DFT results

O2-lithium cobaltate (P63mc); DFT (PBEsol); lowest optical phonon at the zone centre (negative if imaginary): 64.88 cm⁻¹
ordered Hf0.75Zr0.25O2 (P1); MACE-MPA-0 (machine-learned potential); formation energy: -3.7 eV/atom
NbVGa6 intermetallic (C2/m); PET-MAD-S 1.6 (machine-learned potential) (remark: without LO-TO splitting); highest zone-center phonon: 251 cm-1
ordered Ba0.5Ca0.5TiO3 (P4mm), with the lattice vectors of BaSrTi2O6; DFT (PBE) (remark: without LO-TO splitting); highest zone-center phonon: 713 cm-1
titanium molybdenum silicide (TiMoSi2) (P21/m); revTPSS; density of states within about 0.2 eV of the Fermi level: 0.525 states/eV per atom
tantalum oxide (Ta6O) (C2/m); DFT (PBEsol); shortest distance from Ta to its first shell of neighbours: 2.052 Å; longest distance from Ta to its first shell of neighbours: 2.247 Å
CuPt-ordered GaAlAs2 (R3m); HSE06 hybrid DFT; calculated band gap: 1.5 eV
Bi3SbTe6, sheet; DFT (PBE); ionization potential: 5.3 eV
gamma-silicon nitride (Fd-3m), at 1.5 GPa; DFT (PBE); enthalpy relative to the P31c structure: 123.2 meV/atom
gallium aluminum arsenide (Ga2AlAs3) (P3m1); GFN1-xTB (tight binding); lowest optical phonon at the zone centre (negative if imaginary): 43.17 cm⁻¹
PbTi2SnO6 (P4mm), -1.5% biaxial strain in the (110) plane; r2SCAN meta-GGA (remark: doubtful); electron effective mass: 1.01 m_e
zirconium tungsten silicide (ZrWSi2) (Pmmm); r2SCAN meta-GGA; density of states within about 0.2 eV of the Fermi level: 0.515 states/eV per atom; mean Fermi velocity: 5.871 10⁵ m/s
ordered MgSn0.25Ge0.25Si0.5N2 (P1), uniaxial strain ε = +0.75% along [100]; PET-OMAD-S (machine-learned potential); volume: 12 Å³/atom
cubic argentous oxide (Pn-3m), (001) plane strained biaxially by -1.6%; PET-OMAD-S+D3(BJ) (machine-learned potential); volume: 17 Å³/atom [experimental value: unstrained Ag2O (Pn-3m): volume = 17.98 Å³/atom (diffraction)]
ordered Cs0.5K0.5 (Pm-3m), (001) plane strained biaxially by -1%; WC; calculated band gap: 0.0 eV
strontium hafnate (SrHfO3) (Pnma), (001) plane strained biaxially by +2.4%; DFT (PBEsol); mean in-plane stress, positive in tension: 6.602 GPa
niobium phosphide (Nb5P6) (P63/mcm); DFT (PBEsol); density of states within about 0.4 eV of the Fermi level: 0.452 states/eV per atom
NiAg2Cu4 intermetallic (I4mm); r2SCAN meta-GGA; density of states within about 0.2 eV of the Fermi level: 0.336 states/eV per atom
L12 TiZn3 (Pm-3m); PET-OMAD-S (machine-learned potential); formation energy: -0.2 eV/atom
CdS6Sr2Te (I4/m); DFT-LDA; density of states within about 0.2 eV of the Fermi level: 0.174 states/eV per atom
scandium yttrium nitride (Sc2YN3) (P-3m1); PW91 (remark: doubtful: it includes the strain energy of another functional's geometry); formation energy: -1.9 eV/atom
titanium ruthenium oxide (TiRuO3) (Cc); SevenNet-l3i5 (machine-learned potential); formation energy: -1.9 eV/atom
Hg6S2SeTe3 (Cm), +2% equibiaxial strain in (001), other strain components zero; Stillinger-Weber (force field); energy relative to the unstrained cell: 8.001 meV/atom; mean in-plane stress, positive in tension: 2.093 GPa
tantalum niobium vanadium carbide (Ta2NbVC3) (R3m); DFT (PBE); density of states within about 0.2 eV of the Fermi level: 0.434 states/eV per atom